Simulation summary

## Ti₂GaC (space group No. 160), +1% uniaxial deformation along [11̄00]
DFT-r2SCAN results
density of states within about 0.2 eV of the Fermi energy: 0.293 states/eV per atom
average Fermi velocity: 4.771 10⁵ m/s
strain energy per atom: 1.274 meV atom⁻¹
σ (uniaxial, tension positive): 2.925 GPa

## TaNb₂W₃Al₂ (space group No. 5), with the lattice vectors of TaMo₂W₃Al₂
DFT-r2SCAN results
density of states within about 0.2 eV of the Fermi energy: 0.901 states/eV per atom

## FePb₄ (space group No. 124)
DFT-PBEsol results
spin polarization around the Fermi energy: -19.77 %
highest zone-center phonon frequency of the computed cell: 180.3 cm⁻¹
maximum spin magnetic moment on a single atom: 2.130 μ_B

## paramontroseite VO₂, -2.4% (010) biaxial strain
PBEsol+DMFT results
theoretical VBM–CBM gap: 0.00 eV
lab value: unstrained VO2 (monoclinic M1, P21/c): band gap = 0.6 eV

## COSe (space group R3m), at 4 GPa
rVV10 results
atomic volume: 17.7 Å^3/atom

## GaAlSTeSe (space group No. 1), -0.5% (100) biaxial strain
DFT-r2SCAN results
E_onset (α = 10 μm⁻¹): 2.907 eV
optical reflectance for 589 nm light: 23.30 %
optical constant n at 589 nm: 2.867
extinction coefficient at 589 nm: 0.000
optical constant n at 193 nm: 1.993
extinction coefficient at 193 nm: 2.194

## TiTaFePt (space group No. 216)
DFT-PBEsol results
lowest optical phonon frequency at Γ (imaginary shown as negative): 108.5 cm⁻¹

## Ag5Au3 (space group Amm2)
PET-OMat-S (machine-learned potential) results
compression modulus: 104 GPa

## Sc3CuO (space group Cmcm), at 1.5 GPa
DFT-r2SCAN results
theoretical VBM–CBM gap: 0.00 eV

## As₂OS₂ (space group No. 12)
r²SCAN+D3(BJ) results
formation energy from the elements: -0.49 eV atom⁻¹

## CH₃F₂NOS (space group No. 2), +2% (100) biaxial strain
rVV10 results
strain energy per atom: 0.508 meV atom⁻¹
mean in-plane stress (negative in compression): 0.343 GPa

## CaIn₂Bi (space group No. 123)
DFT-PBEsol results
elastic tensor component C33: 52.05 GPa
elastic tensor component C44: 13.34 GPa
VRH Poisson's ratio: 0.356
longitudinal acoustic velocity (polycrystalline average): 2.806 km/s
polycrystalline shear wave velocity: 1.325 km/s
elastic-constant Debye temperature T_D: 148.0 K